With GAM, we obtain for cubic Cs<sub>2</sub>SiH<sub>6</sub> [No. 225] (-1% uniaxial strain along [001]) (remark: doubtful) a hole mass (harmonic mean over directions) of 1.960 m_e.
Calculations on hexagonal LiI [No. 194] with PBEsol+D3(BJ) yield a bulk modulus of 28 GPa. When LiI (NaCl structure, Fm-3m) is measured, the bulk modulus is 17.26 GPa (ultrasonic).
Calculations on tetragonal ordered PbS<sub>0.5</sub>Se<sub>0.5</sub> [No. 123] with r2SCAN yield a density of 7.758 g/cm³, a mean distance to the nearest neighbour of 3.039 Å, a lattice constant a of 4.301 Å, a lattice constant c of 6.079 Å and a shortest distance from Pb to another atom of 3.039 Å.
Calculations on tetragonal Al<sub>4</sub>Ir<sub>5</sub>Hf [No. 123] with r2SCAN yield a formation energy of -1.08 eV per atom.
Calculations on tetragonal CuAg<sub>2</sub>SiSe<sub>4</sub> [No. 121] with HSE06 yield a density of states within about 0.2 eV of the Fermi level of 0.536 states/eV per atom.
Calculations on monoclinic ordered Cs<sub>0.5</sub>Rb<sub>0.5</sub>O [No. 15] with HSE06 yield a volume of 24.6 Å³ per atom.
With r2SCAN, we obtain for orthorhombic ZnRbCsH<sub>4</sub> [No. 63] a formation energy of -0.17 eV per atom.
With TPSS, we obtain for orthorhombic Ge<sub>3</sub>SeTe<sub>2</sub> [No. 59] (+2.4% uniaxial strain along [100]) a calculated band gap of 0.36 eV.
With HSE06, we obtain for monoclinic V<sub>3</sub>Mg<sub>2</sub>O<sub>8</sub> [No. 12] a calculated band gap of 1.97 eV.
With PBEsol, we obtain for orthorhombic AlCsTe<sub>2</sub> [No. 40] an electron effective mass of 0.63 electron masses.
With PBEsol, we obtain for rhombohedral W<sub>2</sub>Ta<sub>5</sub> [No. 166] a volume of 17.0 Å³ per atom.
Calculations on cubic AlCoIrTi [No. 216] with MACE-MPA-0 (machine-learned potential) yield a lowest optical phonon at the zone centre (negative if imaginary) of 174.4 cm⁻¹.
Calculations on tetragonal Ni<sub>5</sub>Mn<sub>4</sub> [No. 139] with HISS (remark: not the ground state) yield a calculated band gap of 0.00 eV.
Calculations on CsAcSe2 [P63/mmc] (on the lattice of CsAcTe2) with PBEsol yield a calculated smallest direct gap of 2.229 eV.
Calculations on AlHfTaO6 [P42nm] with mBJ yield a hole mass (harmonic mean over directions) of 1.998 m_e.
With PBEsol+SOC, we obtain for Na3InCl6 [R3] a volume of 24.9 Å³ per atom.
With DSH, we obtain for hexagonal SrBr<sub>2</sub> [No. 194] a calculated smallest direct gap of 4.980 eV.
Calculations on rhombohedral ordered In<sub>0.5</sub>Al<sub>0.5</sub>Sb [No. 160] (-1% biaxial strain in the (0001) plane) with HSE06 yield a calculated band gap of 1.01 eV.
With rev-vdW-DF2, we obtain for HfPt2S2Se4 [P3m1] (at 0.5 GPa) a volume of 21.3 Å³ per atom.
Calculations on tetragonal Au<sub>5</sub>VAs [No. 123] with PBEsol (remark: not the ground state) yield a density of states within about 0.2 eV of the Fermi level of 0.855 states/eV per atom, a spin polarisation near the Fermi level of 45.08 %, a largest spin moment on one atom of 2.248 μB, a magnetocrystalline anisotropy (positive for an easy axis) of 0.425 meV/atom, a magnetocrystalline anisotropy per volume (positive for an easy axis) of 3.802 MJ/m³ and an orbital moment of the most magnetic element of 0.067 μB.
Calculations on monoclinic SnZn<sub>2</sub>As<sub>3</sub> [No. 8] with MACE-MPA-0 (machine-learned potential) yield a formation energy of -0.15 eV per atom.
With GAM, we obtain for hexagonal GaW<sub>3</sub>C<sub>2</sub> [No. 194] a formation energy of 0.45 eV per atom.
Calculations on monoclinic Mo<sub>2</sub>WGe<sub>2</sub>Si<sub>4</sub> [No. 12] with MS-B86bl (remark: doubtful: it includes the strain energy of another functional's geometry) yield a formation energy of -0.31 eV per atom.
With PET-MAD-S 1.6 (machine-learned potential), we obtain for orthorhombic ordered SrSe<sub>0.25</sub>Te<sub>0.75</sub> [No. 65] (+2.4% uniaxial strain along [100]) a volume of 36.1 Å³ per atom.
Calculations on Sr2Pt3LiBi4 [P-4m2] with vdW-DF-C09 (remark: doubtful: it includes the strain energy of another functional's geometry) yield a formation energy of -0.55 eV per atom.
With rev-vdW-DF2, we obtain for tetragonal InRh<sub>6</sub>Ir [No. 123] (-1.5% uniaxial strain along [001]) a calculated band gap of 0.00 eV.
With r2SCAN, we obtain for trigonal Nb<sub>2</sub>Mg<sub>4</sub>O<sub>9</sub> [No. 143] a hole mass (harmonic mean over directions) of 1.546 m_e and an energy relative to the P-3c1 order of 104.6 meV/atom.
With HSE06, we obtain for LaRhH6 [R-3m] an elastic Debye temperature of 453.8 K.
Calculations on TiMoReS6 [P3m1] with r²SCAN+rVV10 yield a magnetic moment of 0.06 μB per atom.
With LDA, we obtain for RbCuC2 [P4/mmm] a formation energy of 0.43 eV per atom.
Calculations on RbUO3 [Pm-3m] with TM yield a volume of 16.2 Å³ per atom. Experiment gives RbUO3 (Pm-3m) a volume of 16.15 Å³/atom (diffraction).
With r2SCAN, we obtain for tetragonal ordered In<sub>0.5</sub>Al<sub>0.5</sub>BN<sub>2</sub> [No. 121] a volume of 9.0 Å³ per atom.